Calculated properties

At the r2SCAN level, La2FeCuN (space group P4/mmm) shows a maximum integrated spin magnetization within an atomic sphere of 2.14 μB.
According to r2SCAN+U, LiMnPO4 (space group Cmcm) has a maximum integrated spin magnetization within an atomic sphere of 4.25 μB, an average spin splitting in the highest 1 eV of occupied states of 0.008 eV, a mean spin splitting ⟨ΔE$_{s}$⟩ of the empty bands (lowest 1 eV) of 0.006 eV and a total energy of the lowest non-AM ordering minus that of the lowest AM ordering of 0.5 meV per magnetic atom. In experiments on LiMnPO4 (Pnma), the ordered moment is 4.29 μB (for Mn).
According to r2SCAN, Ti3Fe4P4 (space group Immm) has a maximum integrated spin magnetization within an atomic sphere of 1.13 μB and a total energy of the lowest non-AM ordering minus that of the lowest AM ordering of -15 meV per magnetic atom.
At the r2SCAN level, Sc9ZrAl2 (space group P4/mmm) shows a maximum integrated spin magnetization within an atomic sphere of 0.51 μB.